Calculated properties

cubic perovskite KNbO3 by PBE → formation energy from the elements -2.55 eV atom⁻¹ [expt.: KNbO3 (orthorhombic perovskite, Amm2): formation enthalpy = -1336 kJ/mol (powder, 298 K, oxide melt solution calorimetry with thermochemical cycle)]